We ran DFT (PBEsol) on L12 Pd$_3$V (uniaxial strain ∥ [111]: +1.5%) (remark: not the ground state) and found that its volume is 14 Å³ per atom. As measured, unstrained Pd3V (I4/mmm) has a volume of 14.34 Å³/atom (diffraction).